Experimentally, SrGeTeO6 (P312) has a volume of 13.34 Å³/atom (diffraction). With HSE, we obtain for SrGeTeO6 (#149) a V/N of 13.5 Å³ per atom.